Simulation summary

With PBEsol, we obtain for GeS3SeSn (P1) (-1.5% [001] uniaxial strain) (remark: doubtful) a hole mass (harmonic mean over directions) of 0.516 m_e.

Calculations on S3Zr (P2_1/m) ((001) biaxial strain, ε = -1%) with HSE06@PBE yield a computed band gap of 1.99 eV. When unstrained S3Zr (P21/m) is measured, the band gap is 1.91 eV.

Calculations on Sc3Si6N11 (P4bm) with PBEsol yield a volume of 11.3 Å³ per atom.

With LDA, we obtain for O3W (P-42_1m) (remark: doubtful: it includes the strain energy of another functional's geometry) an energy relative to the P4/ncc structure of 2.96 meV/atom.

Calculations on HfN4Ti3 (Pm-3m) with PBEsol yield a density of 7.869 g/cm³, a mean distance to the nearest neighbour of 2.153 Å, a lattice constant a of 4.305 Å and a mean distance from the Ti site to its 6 nearest neighbours of 2.153 Å.

Calculations on O6PbSc2Zr (P2_1/c) with MACE-MPA-0 (machine-learned potential) yield a lowest optical phonon at the zone centre (negative if imaginary) of -88.85 cm⁻¹.

With PBEsol, we obtain for In2SbCl (Pmn21) (+1% uniaxial strain along [010]) a lattice constant a of 4.517 Å, a lattice constant b of 9.338 Å, a lattice constant c of 5.474 Å, a density of 5.565 g/cm³, a mean distance to the nearest neighbour of 2.706 Å and a shortest distance from In to its first shell of neighbours of 2.598 Å.

With PBEsol, we obtain for Mg2Mn3AlTe8 (R-3m) a formation energy of -0.30 eV per atom.

Calculations on zinc-blende InP (F-43m) (+1% biaxial strain in the (001) plane) with PBEsol yield an energy relative to the unstrained cell of 1.167 meV/atom and a mean in-plane stress, positive in tension of 0.871 GPa.

With LDA, we obtain for Cu2FeSe4Ti (I-42m) a density of states within about 0.4 eV of the Fermi level of 0.627 states/eV per atom and a largest spin moment on one atom of 3.040 μB.

Calculations on GaAl3P2As2 (Pmm2) with PBE (remark: without LO-TO splitting) yield a highest zone-center phonon of 432 cm⁻¹.

Calculations on bcc Fe (Im-3m) with PBE yield an elastic constant C12 of 150.7 GPa, an elastic constant C44 of 105.6 GPa and a largest spin moment on one atom of 2.206 μB. As measured, Fe (Im-3m) has a C12 of 134.6 GPa (α, bcc, single crystal, 300 K), a C44 of 112 GPa (bcc, single crystal, 298 K) and an ordered moment of 2.175 μB (α, for Fe, 300 K, spin moment).